When Li2PtSe2 (space group Immm, No. 71) is calculated with r2SCAN+rVV10, the average volume per atom is 20.8 Å3/atom.
We ran DFT-r2SCAN on MnBeSi (space group P2_1/m, No. 11) and found that its average volume per atom is 10.7 Å3/atom.
We ran r2SCAN+rVV10 on wurtzite CdSe (space group P63mc) and found that its average volume per atom is 28.4 Å3/atom. When it is measured, the volume is 28.05 Å³/atom (diffraction).
When W2MnB2 (space group P4/mbm) is calculated with DFT-PBE, the average volume per atom is 10.7 Å3/atom. When W2MnB2 (P4/mbm) is measured, the volume is 10.58 Å³/atom (diffraction).
When Nb4Os2B3 (space group Pmma, No. 51) is calculated with DFT-r2SCAN, the average volume per atom is 12.8 Å3/atom.
We ran r2SCAN+rVV10 on RbCuSc2Se4 (space group Cmcm, No. 63) and found that its average volume per atom is 23.4 Å3/atom.
We ran r2SCAN+U on KCuMnO4 (space group P21/m) and found that its average volume per atom is 13.1 Å3/atom.
When NiMn2O6 (space group Pnnm, No. 58) is calculated with r2SCAN+U, the average volume per atom is 10.1 Å3/atom.